MgCd3ZnTe5 in Cm, under biaxial strain of +2% in the (001) plane, other dimensions fixed; SevenNet-l3i5 (machine-learned potential); E(ε) − E(0) 6.598 meV/atom; direction-averaged in-plane stress σip (positive for tension) 1.457 GPa
Cu4OS in P-43m, under uniaxial strain of -2% in the [111] direction; PBEsol (remark: without LO-TO splitting); highest optical phonon frequency at Γ 607 1/cm
TaNi3Cu3Ga in Pmmm, 8 GPa; AM05; volume per atom 12 Å³/atom
cubic BaTiO3 in Pm-3m, under biaxial strain of -2.4% in the (001) plane; LDA; directional harmonic mean hole mass ⟨1/mh*⟩⁻¹ 1.087 m₀; E(ε) − E(0) 19.10 meV/atom; direction-averaged in-plane stress σip (positive for tension) -10.76 GPa
Hf2VN3 in P2/m; MACE-MPA-0 (machine-learned potential); ΔHf -1.5 eV atom⁻¹
LiBeAs in P63/mmc; PBE; unit-cell edge length a 3.777 Å; c lattice constant 7.606 Å; density ρ 3.211 g/cm^3; avg. NN distance rNN 2.418 Å; vs measured: LiBeAs (ZrSiS type, P4/nmm): density = 3.41 g/cm³ (single crystal)
InGaAsP in Cm, under biaxial strain of -3% in the (010) plane, other dimensions fixed; SCAN; electron band mass 0.09 m₀
TiCuAl in P3m1; PBE (remark: doubtful: differences from other cells or methods may come from unequal k-meshes, smearings or other settings); elastic stiffness constant C44 42.21 GPa; Poisson's ratio (Hill) 0.307; vL (polycrystal) 5.705 km s⁻¹; polycrystalline shear wave velocity 3.009 km s⁻¹; θD from the mean sound velocity 406.2 K
TiMoS3 in P21/m, -0.75% biaxial strain in the (001) plane; WC; mean density of states in a window of roughly ±0.2 eV centred on EF 0.367 states/eV per atom
ReFe3N in Pm-3m; MACE-MPA-0 (machine-learned potential); shear modulus (VRH average) 110.8 GPa; polycrystalline Young's modulus (Hill) 279.4 GPa; elastic stiffness constant C11 352.8 GPa; elastic stiffness constant C12 115.3 GPa; elastic stiffness constant C44 105.8 GPa
Ge2Si in I-4m2, +2% biaxial strain in the (110) plane; r²SCAN (remark: doubtful); electron band mass 0.26 m₀
HgRuPBi in R3m; r²SCAN; mean density of states in a window of roughly ±0.2 eV centred on EF 0.562 states/eV per atom; ⟨vF⟩ 5.145 10⁵ m/s
B2 NiGa in Pm-3m; PBEsol; mean density of states in a window of roughly ±0.2 eV centred on EF 0.428 states/eV per atom; ⟨vF⟩ 7.317 10⁵ m/s; shear modulus (VRH average) 49.69 GPa; polycrystalline Young's modulus (Hill) 136.5 GPa; elastic stiffness constant C11 205.0 GPa; elastic stiffness constant C12 167.5 GPa
cubic HfO2; PBE; volume per atom 11 Å³/atom; vs measured: volume = 11.15 Å³/atom (diffraction)
antiperovskite Cr3GaN in Pm-3m, +1% biaxial strain in the (001) plane; SCAN; mean density of states in a window of roughly ±0.2 eV centred on EF 0.885 states/eV per atom
Ba2ZrTiO6 in P4/mmm, under uniaxial strain of -1% in the [110] direction; PET-MAD-S 1.6 (machine-learned potential); volume per atom 14 Å³/atom
WC-type NbN, under biaxial strain of -1% in the (0001) plane; rSCAN; mean density of states in a window of roughly ±0.2 eV centred on EF 0.081 states/eV per atom
Cs2PbSiO4 in P-3m1; MACE-MPA-0 (machine-learned potential); lowest zone-centre optic mode frequency (negative when imaginary) -363.6 1/cm
SrCuNiAs2 in I-4m2, under uniaxial strain of -1.5% in the [100] direction; PBEsol; D(EF) 0.397 states/eV per atom; E(ε) − E(0) 1.546 meV/atom; uniaxial tensile stress (negative in compression) -1.588 GPa
Ba2PbWO6 in I4/m; PBE; calculated smallest valence-to-conduction band gap at the same k-point 2.016 eV
Ge2SbAlS5, two-dimensional crystal; RPBE; calculated smallest valence-to-conduction band gap at the same k-point 0.801 eV
Ni in Fm-3m; PBEsol; bulk modulus 227 GPa; vs measured: bulk modulus = 177.3 GPa (293 K, unmagnetised, soft)
RuB4 in Pnnm, 8 GPa; PBEsol; calculated energy band gap 0.0 eV
In5GaSbBi5 in Pmm2, under uniaxial strain of +2% in the [010] direction; PBE+D3(BJ); maximum distance from Bi to its first-shell neighbors 3.149 Å; average Poisson strain -0.761 %
NaSH in P4/nmm; LDA; calculated smallest valence-to-conduction band gap at the same k-point 3.116 eV
GaP, sheet; PBE; calculated smallest valence-to-conduction band gap at the same k-point 2.034 eV
TaNbO5 in P2/m, under biaxial strain of +2.25% in the (001) plane; PBE; unit-cell edge length a 5.885 Å; cell parameter along the b axis 3.682 Å; c lattice constant 11.97 Å; density ρ 4.533 g/cm^3; avg. NN distance rNN 1.867 Å; shortest bond length from O to its first coordination sphere 1.808 Å
CoNi2Pt in P2/m, at the lattice parameters of CoNi2Cu; LDA; net magnetization 0.7 μB/atom
Ba3HfTi2O9 in Amm2; rSCAN (remark: doubtful); directional harmonic mean hole mass ⟨1/mh*⟩⁻¹ 1.380 m₀
AgAl7 in Pmmm; LDA; mean density of states in a window of roughly ±0.2 eV centred on EF 0.407 states/eV per atom
CrPdOSe in Pm, under uniaxial strain of -1.5% in the [100] direction; LDA; net magnetization 0.0 μB/atom
orthorhombic PtSi in Pnma, -2.25% biaxial strain in the (010) plane; PBEsol; volume per atom 15 Å³/atom; vs measured: unstrained PtSi (Pnma): volume = 14.95 Å³/atom (diffraction)